First-principles data

CdCl2-type nickel chloride in R-3m by rev-vdW-DF2 → formation energy -0.8 eV per atom [experiment: formation enthalpy = -305 kJ/mol, or -1.05 eV/atom (trigonal, 298 K)]
Al4PAs3 in P-43m, -1% uniaxial strain along [001] by DFT-PBEsol → lowest optical phonon at the zone centre (negative if imaginary) 93.37 cm⁻¹
InGa3N4 in P-4m2, ε_biax = +2.4% in the (001) plane by GFN1-xTB (tight binding) (remark: without LO-TO splitting) → highest zone-center phonon frequency 474 cm⁻¹
VWN2 in Pmm2, ε_biax = +0.8% in the (001) plane by DFT-PBE → volume 10 Å³ per atom
HfPtS4 in P2/m, -2% uniaxial strain along [100] by PBE+D3(BJ) → theoretical smallest direct gap 0.859 eV
WMoN2 in Imm2 by DFT-r2SCAN → lattice constant a 2.851 Å, lattice constant b 11.44 Å, lattice constant c 4.950 Å, density 12.66 g/cm³, mean distance to the nearest neighbour 2.165 Å, shortest distance from Mo to its first shell of neighbours 2.166 Å
CoInNi in P3m1 by revPBE → net magnetic moment 0.0 μB per atom
Na2CuCl3 in P-3m1, pressure: 3 GPa by PET-MAD-S 1.6 (machine-learned potential) → volume 19 Å³ per atom
FeAl2B6 in C2/m by MACE-MPA-0 (machine-learned potential) → lowest optical phonon at the zone centre (negative if imaginary) -74.21 cm⁻¹
HgZnSn2O6 in R3, ε_biax = -1.2% in the (0001) plane by DFT-PBE → mean electron effective mass 0.14 electron masses
InGaPAs in Pmm2 by HSE06@PBE → theoretical smallest direct gap 0.733 eV
MoO2 (molybdenum dioxide) in I41md by DFT-PBE → formation energy -1.9 eV per atom [experiment: MoO2 (P21/c): formation enthalpy = -588.9 kJ/mol (298 K)]
MgCdGa4O8 in F-43m, ε_biax = -1% in the (001) plane by DFT-PBE → volume 11 Å³ per atom
BaSi2 (barium disilicide) in P6/mmm, pressure: 1 GPa by SevenNet-0 (machine-learned potential) → volume 25 Å³ per atom [experiment: BaSi2 (P6/mmm) at ambient pressure: volume = 26.87 Å³/atom (diffraction)]
ZrO2 in P42/nmc, -0.75% biaxial strain in the (110) plane by DFT-PBE → theoretical smallest direct gap 4.084 eV [experiment: ZrO2 (tetragonal, P42/nmc): smallest direct gap = 5.87 eV (film, nanostructure, 5 nm layers in Al2O3 nanolaminate, Al2O3 absorption subtracted, optical transmission and reflection)]
Sr3Ru2S7 in C2/m by DFT-PBEsol → formation energy -1.1 eV per atom